Calculated properties

## CuSiAsSe in R3m
hybrid DFT (HSE06) results
remark: without LO-TO splitting
highest Γ-point phonon frequency: 487 cm⁻¹

## B2 AuMg in Pm-3m, +1.5% biaxial strain in the (001) plane
HSE12+SOC results
remark: doubtful: the k-mesh, or the interpolation on it, may be too coarse; without LO-TO splitting
highest Γ-point phonon frequency: 196 cm⁻¹

## Ag5In in P-62m
MACE-MPA-0 (machine-learned potential) results
remark: without LO-TO splitting
highest Γ-point phonon frequency: 139 cm⁻¹

## CdHgS2 in R3m, at 4.5 GPa
Stillinger-Weber (force field) results
remark: without LO-TO splitting
highest Γ-point phonon frequency: 396 cm⁻¹

## HfRh2Cu in P4/mmm
DFT (LDA) results
remark: without LO-TO splitting
highest Γ-point phonon frequency: 224 cm⁻¹

## Zn$_2$SnSiAs$_4$ in I-42m, +1.6% (001) biaxial strain
PET-OMAD-S (machine-learned potential) results
remark: without LO-TO splitting
highest Γ-point phonon frequency: 385 cm⁻¹

## ScTeH in P-6m2
DFT (PBEsol) results
remark: without LO-TO splitting
highest Γ-point phonon frequency: 821 cm⁻¹

## Ag2CdZrS4 in I-42m, -1.5% biaxial strain in the (100) plane, other dimensions held
DFT (r2SCAN) results
remark: without LO-TO splitting
highest Γ-point phonon frequency: 370 cm⁻¹

## Rb2BiSbO4 in C2, -1.5% uniaxial strain along [100]
DFT (r2SCAN) results
remark: without LO-TO splitting
highest Γ-point phonon frequency: 613 cm⁻¹

## VTiB$_2$ in Amm2, at p = 10 GPa
DFT (r2SCAN) results
remark: without LO-TO splitting
highest Γ-point phonon frequency: 822 cm⁻¹

## Mg4SSe2Te in Pmm2
MACE-MPA-0+D3(BJ) (machine-learned potential) results
remark: without LO-TO splitting
highest Γ-point phonon frequency: 343 cm⁻¹

## zirconium disulphide in P2$_1$/m
PET-OMAD-S (machine-learned potential) results
remark: without LO-TO splitting
highest Γ-point phonon frequency: 342 cm⁻¹
measured: ZrS2 (P-3m1): highest zone-centre phonon = 335 cm⁻¹ (Raman at room temperature)